Simulation summary

formula, symmetry, system, theory, mean atomic volume [Å³/atom], experiment
triclinic C4H6N4O3Se2, P-1, under 1 GPa pressure, CHGNet 0.3.0+D3(BJ) (machine-learned potential), 10.1, -
cubic CO2, Pa-3, under 0.5 GPa pressure, PET-OMAD-S+D3(BJ) (machine-learned potential), 13.7, "CO2 (Pa-3) at ambient pressure: volume = 14.82 Å³/atom (150 K, diffraction)"
orthorhombic Ru6Zn5Sn, Cmmm, -, DFT (r2SCAN), 14.1, -
Ce2O2S, P-3m1, +2% biaxial strain in the (0001) plane, DFT (PBEsol), 18.1, -